Computed values

Crystal & Symmetry & System & measured & Method & Remark & Result \\
\hline
V$_2$NbTaS$_6$ & R3 & - & - & DFT-PBEsol & - & density of states within about 0.2 eV of the Fermi level 0.502 states/eV per atom \\
Au$_2$InSb & P4/mmm & - & - & MN15-L & - & density of states within about 0.2 eV of the Fermi level 0.412 states/eV per atom; mean Fermi velocity 10.48 10⁵ m/s \\
HgZn3S3Te & P3m1 & - & - & PET-MAD-S 1.6+D3(BJ) (machine-learned potential) & - & shear modulus (Hill average) 23.07 GPa; Young's modulus (Hill average) 61.71 GPa; elastic constant C11 91.97 GPa; elastic constant C12 48.05 GPa; elastic constant C13 42.59 GPa; elastic constant C33 121.8 GPa \\
In4SnC2Te & P-6m2 & - & - & DFT-PBEsol & - & density of states within about 0.2 eV of the Fermi level 0.336 states/eV per atom \\
L10-ordered AuFe & - & - & - & DFT (LDA) & doubtful: it includes the strain energy of another functional's geometry & formation energy 0.26 eV/atom \\
Al$_2$CuRhFe$_2$Ti$_2$ & P$\bar{4}$m2 & - & - & PET-OMat-S (machine-learned potential) & - & formation energy -0.54 eV/atom \\
InPt$_5$Ge & P4/mmm & - & - & DFT (LDA) & - & formation energy -0.40 eV/atom \\
γ-molybdenum monocarbide & - & +1.5% biaxial strain in the (0001) plane & - & DFT (LDA) & - & density of states within about 0.2 eV of the Fermi level 0.216 states/eV per atom; mean Fermi velocity 5.759 10⁵ m/s; energy relative to the unstrained cell 10.92 meV/atom; mean in-plane stress, positive in tension 11.72 GPa \\
SnVS$_3$Se & Ima2 & -1% biaxial strain in the (001) plane & - & PET-OMat-S (machine-learned potential) & - & energy relative to the unstrained cell 0.798 meV/atom; mean in-plane stress, positive in tension -0.574 GPa \\
WV$_3$Ta$_2$ & R$\bar{3}$m & - & - & PET-OMAD-S (machine-learned potential) & - & formation energy -0.10 eV/atom \\
GaAlAs2 & P-4m2 & +5.4% shear strain between [100] and [001] & - & DFT-r2SCAN & - & hole mass (harmonic mean over directions) 0.203 m_e; energy relative to the unstrained cell 12.24 meV/atom; shear stress 3.181 GPa \\
V$_3$CrP$_4$ & Pm & +2% biaxial strain in the (001) plane & - & DFT-HSE06 & - & volume 12.9 Å³/atom \\
PbTlGeO$_3$F & P$\bar{6}$m2 & at 5 GPa & - & TM & - & volume 17.9 Å³/atom \\
rock-salt indium nitride & - & - & - & DFT-PBEsol & - & density of states within about 0.2 eV of the Fermi level 0.021 states/eV per atom; shear modulus (Hill average) 104.8 GPa; Young's modulus (Hill average) 263.2 GPa; elastic constant C11 287.9 GPa; elastic constant C12 124.9 GPa; elastic constant C44 124.1 GPa \\
InCd$_2$CuSe$_4$ & I$\bar{4}$2m & - & - & PET-OMAD-S+D3(BJ) (machine-learned potential) & - & lowest optical phonon at the zone centre (negative if imaginary) 42.14 cm⁻¹ \\
Fe$_7$Ge & I4/mmm & - & - & PET-OMat-S (machine-learned potential) & without LO-TO splitting & highest zone-center phonon 289 cm-1 \\
Co$_2$ZrSb & P6$_3$/mmc & - & - & PET-OMat-S (machine-learned potential) & - & elastic constant C44 64.57 GPa; Poisson's ratio (Hill average) 0.321; longitudinal speed of sound in a polycrystal 5.290 km/s; transverse speed of sound in a polycrystal 2.717 km/s; elastic Debye temperature 361.1 K \\
carbon disulfide & Cmce & at 0.5 GPa & - & HSE06+D3 & - & calculated band gap 4.02 eV \\
CuCo$_2$Ca$_2$ & Immm & - & - & DFT-HSE06 & doubtful & formation energy 0.11 eV/atom \\
Hf2SSeTe2 & Pmm2 & - & - & DFT-r2SCAN & doubtful: it includes the strain energy of another functional's geometry & formation energy -1.10 eV/atom \\
BaPbHgO2I2 & Cm & - & - & MACE-MPA-0+D3(BJ) (machine-learned potential) & - & shear modulus (Hill average) 13.98 GPa; Young's modulus (Hill average) 36.83 GPa; Poisson's ratio (Hill average) 0.317; longitudinal speed of sound in a polycrystal 2.705 km/s; transverse speed of sound in a polycrystal 1.400 km/s; elastic Debye temperature 154.3 K \\
Sn$_3$TaS$_5$Te$_3$ & P3m1 & - & - & HSE06+D3(BJ) & doubtful: it includes the strain energy of another functional's geometry & formation energy -0.31 eV/atom \\
Pd$_3$RhHf$_2$ & P4mm & - & - & DFT-r2SCAN & - & calculated band gap 0.00 eV \\
In$_2$B$_2$Al$_3$As$_7$ & R3m & -3% biaxial strain in the (0001) plane & - & MVS & - & median energy of the optical transitions 5.149 eV \\
PCl2 & P-1 & - & - & PET-OMAD-S+D3(BJ) (machine-learned potential) & - & lowest optical phonon at the zone centre (negative if imaginary) 68.78 cm⁻¹ \\
Al$_3$Ga$_5$As$_8$ & Amm2 & - & - & DFT-PBEsol & - & volume 22.8 Å³/atom \\
cubic cesium lead bromide & Pm$\bar{3}$m & - & CsPbBr3 (orthorhombic perovskite, Pnma): bulk modulus 17.5 GPa (300 K, high-pressure synchrotron powder XRD) & DFT-HSE06 & - & bulk modulus 20 GPa \\
Ag5Au2 & C2/m & - & - & DFT-HSE06 & - & calculated band gap 0.00 eV \\
orthorhombic tridymite (SiO2) & C2221 & - & volume 15.08 Å³/atom (diffraction) & PET-OMat-S (machine-learned potential) & - & volume 15.6 Å³/atom \\
Ti$_4$WC$_5$ & R3m & - & - & PET-OMAD-S (machine-learned potential) & - & elastic constant C11 134.6 GPa; elastic constant C12 368.9 GPa; elastic constant C13 48.44 GPa; elastic constant C33 300.4 GPa; elastic constant C44 52.54 GPa \\
Al$_6$Si$_5$ & R$\bar{3}$c & - & - & DFT-PBEsol & - & hole mass (harmonic mean over directions) 0.341 m_e \\
CuGe2O5 & P-1 & - & - & MACE-MPA-0+D3(BJ) (machine-learned potential) & - & formation energy -1.51 eV/atom \\